First-principles data

| Compound | Space group | System | experiment | Theory | Remark | Result |
|---|---|---|---|---|---|---|
| EuCuSb | P63/mmc | neutral Cu on the Sb site, periodic cell with 24 atoms | - | PBEsol | doubtful: the average over energy may be far from the value at the Fermi level itself, and can even change the other way | density of states within about 0.4 eV of the Fermi level 2.252 states/eV per atom; spin polarisation near the Fermi level 90.59 % |
| Ba2CuAuO4 | P4/mmm | neutral Cu vacancy, 32-atom cell | - | HSE12s | - | largest spin moment on one atom 0.793 μB |
| Cs2ScCoBr6 | P-3m1 | neutral Cs self-interstitial, periodic cell with 30 atoms | - | r2SCAN | - | computed widest gap near the Fermi level 0.716 eV; computed gap between filled and empty levels 0.716 eV |
| SrVCoP2 | I-4m2 | - | - | WC | - | net magnetic moment 0.13 μB per atom |
| shcherbinaite (vanadia) | - | Li on the vanadium site, 1 in every 8 substituted | undoped V2O5 (orthorhombic alpha-V2O5, Pmmn): optical gap 2.47 eV (powder, UV-Vis absorption) | HSE06 | - | computed widest gap near the Fermi level 3.639 eV; computed gap between filled and empty levels 3.639 eV; net spin moment of the cell 2 μB; largest spin moment on one atom 0.690 μB |
| BaVNiAs2 | I-4m2 | - | - | MACE-MPA-0 (machine-learned potential) | - | volume 21.2 Å³ per atom |
| PtPd2Te6 | R-3 | - | - | PET-MAD-S 1.6 (machine-learned potential) | - | bulk modulus 41 GPa |
| nickel (Ni) | Fm-3m | substitutional Sc, 1 in every 27 substituted | - | PBEsol | - | density of states within about 0.4 eV of the Fermi level 1.484 states/eV per atom; spin polarisation near the Fermi level -56.63 %; largest spin moment on one atom 0.611 μB |
| Y3RhPd2In2Sn | Amm2 | (010) face, 13.2 Å thin film | - | r2SCAN | - | work function 3.55 eV |
| CsHg2TlSe4 | I222 | - | - | vdW-DF2 | - | computed band gap 1.21 eV |
| Hf8Ni4AsP3 | Cm | - | - | optB88-vdW | doubtful: it includes the strain energy of another functional's geometry | formation energy -0.91 eV per atom |
| In3Se4 | R-3m | Hf on the In site (6-fold site), 1 in every 12 substituted | - | r²SCAN+D3(BJ) | - | substitution energy -0.79 eV |
| YSc3In2N6 | C2 | - | - | r2SCAN | - | formation energy -1.36 eV per atom |
| YBiO4 | P2/c | (001) surface, 10.9 Å film | - | HISS | doubtful: it includes the strain energy of another functional's geometry | surface energy 1.07 J/m² |
| AuAg2 | Fddd | Cu on the Au site, 1 in every 8 substituted | - | r2SCAN | - | substitution energy 0.54 eV |
| HfTi2Si2 | P4/mbm | (100) face, 10.3 Å thin film | - | r2SCAN | - | surface energy 2.53 J/m² |
| LiZr3 | I4/mmm | neutral Li vacancy, periodic cell with 32 atoms | - | r2SCAN | - | mean outward shift of the defect site's first shell of neighbours -0.031 Å; largest shift of a host atom 0.179 Å |
| Y4Ir2Pd | R-3m | (10-11) face, 8.2 Å thin film | - | r²SCAN+D3(BJ)-ATM | - | density of states within about 0.2 eV of the Fermi level 0.789 states/eV per atom |
| NbMo2Se4Te2 | Cm | ultrathin sheet, 2 ML | - | r2SCAN | - | work function 5.42 eV |
| HfTiTe4 | P-3m1 | neutral Te vacancy (site 1 of 4), periodic cell with 36 atoms | - | r²SCAN+D3(BJ) | - | mean outward shift of the defect site's first shell of neighbours 0.343 Å; largest shift of a host atom 0.373 Å |
| Pt4S3Te5 | P3m1 | Br on the Te site (site 2 of 5), 1 in every 20 substituted | - | SCAN+rVV10 | - | density of states within about 0.4 eV of the Fermi level 0.324 states/eV per atom |
| MnFe2Ni | P-6m2 | - | - | r2SCAN | - | density of states within about 0.2 eV of the Fermi level 1.077 states/eV per atom; mean Fermi velocity 2.509 10⁵ m/s; spin polarisation near the Fermi level -71.72 %; largest spin moment on one atom 3.541 μB |
| Rb2SiH5F | I4mm | neutral Rb vacancy, 36-atom host supercell, chemical potentials taken from the elemental phases | - | AM05 | doubtful: it includes the strain energy of another functional's geometry | formation energy 3.20 eV |
| Co2Ni8Zn | C2/m | (100) face, 18.2 Å thin film | - | HSE06 | - | computed band gap 0.00 eV |